Compound	Space group	Method	Magnetisation [T]	Spin polarisation at Fermi level [%]	lab value
Mn₃Pd₅	Cmmm, No. 65	r²SCAN	0.42	-4	-
K₃Mn₂O₈	R3̄m, No. 166	r²SCAN	0.058	100	-
EuCu	Pnma	r²SCAN	1.73	28	-
Pd2MnSn	Fm-3m	r²SCAN	0.78	-10	saturation moment per atom 1.058 μB (saturation magnetisation)
AgV₂(P₂O₇)₂	P1̄, No. 2	r²SCAN	0.14	100	-